## BaAgGaSn2 (#107)
r2SCAN+SOC results
density of states N(E) averaged over approximately E_F ± 0.2 eV: 0.325 states/eV per atom

## Ba2ScO3 (Immm), +1.5% uniaxial strain along [001], other dimensions held
rev-vdW-DF2 results
density of states N(E) averaged over approximately E_F ± 0.2 eV: 0.130 states/eV per atom
total energy per atom referenced to zero strain: 2.034 meV atom⁻¹
σ (uniaxial, tension positive): 2.202 GPa

## WMoSn (#139), under 4.5 GPa
DFT-r2SCAN results
density of states N(E) averaged over approximately E_F ± 0.2 eV: 0.274 states/eV per atom

## Ti3MoNi2 (P4/mmm)
DFT (LDA) results
density of states N(E) averaged over approximately E_F ± 0.2 eV: 1.185 states/eV per atom

## ZrMnZn4 (#216)
DFT-PBEsol results
density of states N(E) averaged over approximately E_F ± 0.2 eV: 0.296 states/eV per atom
spin polarization near the Fermi level: -97.80 %
shear modulus (VRH average): 76.04 GPa
Hill Young's modulus E_H: 189.5 GPa
elastic modulus C11: 226.4 GPa
elastic modulus C12: 73.19 GPa

## In4AsP3 (#221), +1% strain applied along the [110] axis
r2SCAN+D3(BJ) results
density of states N(E) averaged over approximately E_F ± 0.2 eV: 0.566 states/eV per atom

## PdPtNi2 (#123)
DFT-r2SCAN results
density of states N(E) averaged over approximately E_F ± 0.2 eV: 1.163 states/eV per atom
average electron speed at the Fermi level: 3.255 10⁵ m/s
spin polarization near the Fermi level: -69.29 %
largest local spin magnetic moment μ_spin: 0.956 Bohr magnetons

## In3AlN3P (P3m1)
DFT (LDA) results
density of states N(E) averaged over approximately E_F ± 0.2 eV: 0.108 states/eV per atom

## K6Hg3O (#12), under 2 GPa
WC results
density of states N(E) averaged over approximately E_F ± 0.2 eV: 0.422 states/eV per atom

## Ba2NiCu (#160)
optPBE-vdW results
density of states N(E) averaged over approximately E_F ± 0.2 eV: 0.999 states/eV per atom
average electron speed at the Fermi level: 2.703 10⁵ m/s

## Ta2W (C2/m)
DFT-r2SCAN results
density of states N(E) averaged over approximately E_F ± 0.2 eV: 0.889 states/eV per atom

## Ru3Ni2Al5 (#10)
DFT-HSE06 results
density of states N(E) averaged over approximately E_F ± 0.2 eV: 0.163 states/eV per atom

## RuAu (#164)
DFT (LDA) results
density of states N(E) averaged over approximately E_F ± 0.2 eV: 0.756 states/eV per atom
average electron speed at the Fermi level: 4.831 10⁵ m/s

## VWCN (#156), +1.6% strain applied along the [11-20] axis
DFT-PBEsol results
density of states N(E) averaged over approximately E_F ± 0.2 eV: 0.228 states/eV per atom
average electron speed at the Fermi level: 2.724 10⁵ m/s
total energy per atom referenced to zero strain: 4.296 meV atom⁻¹
σ (uniaxial, tension positive): 9.131 GPa

## CuInPbTe3Se (P1)
DFT-r2SCAN results
density of states N(E) averaged over approximately E_F ± 0.2 eV: 0.182 states/eV per atom

## TaHfC2 (#160)
DFT-PBEsol results
density of states N(E) averaged over approximately E_F ± 0.2 eV: 0.430 states/eV per atom
average electron speed at the Fermi level: 3.975 10⁵ m/s
shear modulus (VRH average): 160.8 GPa
Hill Young's modulus E_H: 404.2 GPa
elastic modulus C11: 509.3 GPa
elastic modulus C12: 138.7 GPa
observed: TaHfC2 (alloy, Fm-3m): Young's modulus = 549 GPa (95.7% dense)

## Ge2Se3 (R-3)
rVV10 results
density of states N(E) averaged over approximately E_F ± 0.2 eV: 0.687 states/eV per atom

## Ga2AlP2As (#164), under 6 GPa
optB88-vdW results
density of states N(E) averaged over approximately E_F ± 0.2 eV: 0.440 states/eV per atom

## VCrB2 (#38), under 10 GPa
DFT-PBEsol results
density of states N(E) averaged over approximately E_F ± 0.2 eV: 0.526 states/eV per atom
average electron speed at the Fermi level: 3.660 10⁵ m/s

## Pd7Ir (#225)
DFT (LDA) results
density of states N(E) averaged over approximately E_F ± 0.2 eV: 1.722 states/eV per atom

## InAl3P3Bi (#156), under 4.5 GPa
DFT-r2SCAN results
density of states N(E) averaged over approximately E_F ± 0.2 eV: 0.069 states/eV per atom

## RuRh3Pt4 (#123), lattice fixed to that of RuRh3Al4
WC results
density of states N(E) averaged over approximately E_F ± 0.2 eV: 1.295 states/eV per atom

## TaTiCN (#160)
DFT-HSE06 results
density of states N(E) averaged over approximately E_F ± 0.2 eV: 0.277 states/eV per atom
average electron speed at the Fermi level: 7.874 10⁵ m/s

## Sc3Ni2Hg (#123), lattice fixed to that of Sc3Ni2Zn
DFT-HSE06 results
density of states N(E) averaged over approximately E_F ± 0.2 eV: 0.493 states/eV per atom

## Ta2Ti2GeSi (#99)
mBEEF results
density of states N(E) averaged over approximately E_F ± 0.2 eV: 0.510 states/eV per atom

## RhPdO2 delafossite
AM05 results
density of states N(E) averaged over approximately E_F ± 0.2 eV: 0.169 states/eV per atom
average electron speed at the Fermi level: 5.186 10⁵ m/s

## WGeSi (#43)
GAM results
density of states N(E) averaged over approximately E_F ± 0.2 eV: 0.325 states/eV per atom

## AlBAsSb (#160), under 8 GPa
TASK results
density of states N(E) averaged over approximately E_F ± 0.2 eV: 0.225 states/eV per atom
average electron speed at the Fermi level: 11.57 10⁵ m/s

## MgIrGa (#107)
LDA (VWN) results
density of states N(E) averaged over approximately E_F ± 0.2 eV: 0.404 states/eV per atom
average electron speed at the Fermi level: 3.427 10⁵ m/s

## SnPtS2Te2 (#10), -3.6% strain applied along the [100] axis
rVV10 results
remark: doubtful: it relaxed to a cell whose proportions differ from the given one's by over 8%
density of states N(E) averaged over approximately E_F ± 0.2 eV: 0.296 states/eV per atom
total energy per atom referenced to zero strain: 2.521 meV atom⁻¹
σ (uniaxial, tension positive): -0.828 GPa

## Hf2Ta2Al3 (#191)
BLYP results
density of states N(E) averaged over approximately E_F ± 0.2 eV: 0.732 states/eV per atom

## D022 VAl3, -1.6% strain applied along the [100] axis
DFT-PBEsol results
density of states N(E) averaged over approximately E_F ± 0.2 eV: 0.249 states/eV per atom
average electron speed at the Fermi level: 2.030 10⁵ m/s
total energy per atom referenced to zero strain: 2.212 meV atom⁻¹
σ (uniaxial, tension positive): -3.057 GPa